Simulation summary

We ran DD-RSH-CAM+SOC on YBaBS4 (C2/m) and found that its computed minimum direct band gap is 3.076 eV.
When CaCu2GaSi (I4mm) is calculated with PET-OMat-S (machine-learned potential), the minimum optical phonon frequency ω_min at the Γ point (imaginary modes negative) is 76.88 cm⁻¹.
We ran DFT (LDA) on A15 IrNb3 and found that its average volume per atom is 16 Å³/atom. In the lab, IrNb3 (Pm-3n) shows a volume of 16.92 Å³/atom (diffraction).
We ran hybrid DFT (HSE06) on AlW2 (I4/mmm) and found that its incompressibility is 233 GPa.
We ran DFT (PBEsol) on Pt2PdFe (P4/mmm) (ε_[110] = -1.5%, uniaxial) and found that its average volume per atom is 14 Å³/atom.
We ran MACE-MPA-0 (machine-learned potential) on ZnAu2Sc3 (P4/mmm) and found that its C44 is 49.58 GPa, its Voigt-Reuss-Hill Poisson ratio ν_VRH is 0.278, its longitudinal acoustic velocity (polycrystalline average) is 3.923 km s⁻¹, its vt (polycrystal) is 2.176 km s⁻¹ and its elastic Debye temperature θD is 268.5 K.
We ran DFT (PBEsol) on SrLiP (P6_3/mmc) and found that its average volume per atom is 22 Å³/atom.
We ran DFT (LDA) on MoNb2Ti (F-43m) and found that its average volume per atom is 16 Å³/atom.
When cubic vacancy-ordered double perovskite Rb2TeI6 is calculated with PET-MAD-S 1.6 (machine-learned potential), the formation energy from the elements is -1.1 eV/atom.
We ran DFT (PBEsol) on AlFe2MoN (P4/mmm) (remark: without LO-TO splitting) and found that its maximum zone-center phonon frequency (no LO-TO splitting) is 607 cm⁻¹.
When Ba2SeH2 (I4/mmm) (in the Sr2SeH2 lattice) is calculated with r2SCAN-L, the computed minimum direct band gap is 2.238 eV.
When GaRh2V (P4/mmm) is calculated with PET-MAD-S 1.6 (machine-learned potential), the average volume per atom is 14 Å³/atom.
We ran DFT (LDA) on MoTiSiGe (Pmm2) and found that its average volume per atom is 15 Å³/atom.
When CaNa2Cl4 (C2/m) is calculated with r2SCAN+D3(BJ), the minimum optical phonon frequency ω_min at the Γ point (imaginary modes negative) is 63.49 cm⁻¹, the relative permittivity εr (electronic contribution, averaged over directions) is 2.494 and the orientationally averaged refractive index in the long-wavelength limit is 1.579.
We ran hybrid DFT (HSE06) on NaO8 (F222) (remark: doubtful: it relaxed to a cell whose proportions differ from the given one's by over 8%) and found that its average volume per atom is 13 Å³/atom.
When ordered Sn1.5GeSi0.5N4 (R3m) (at 3 GPa) is calculated with HSE12, the computed minimum direct band gap is 2.445 eV.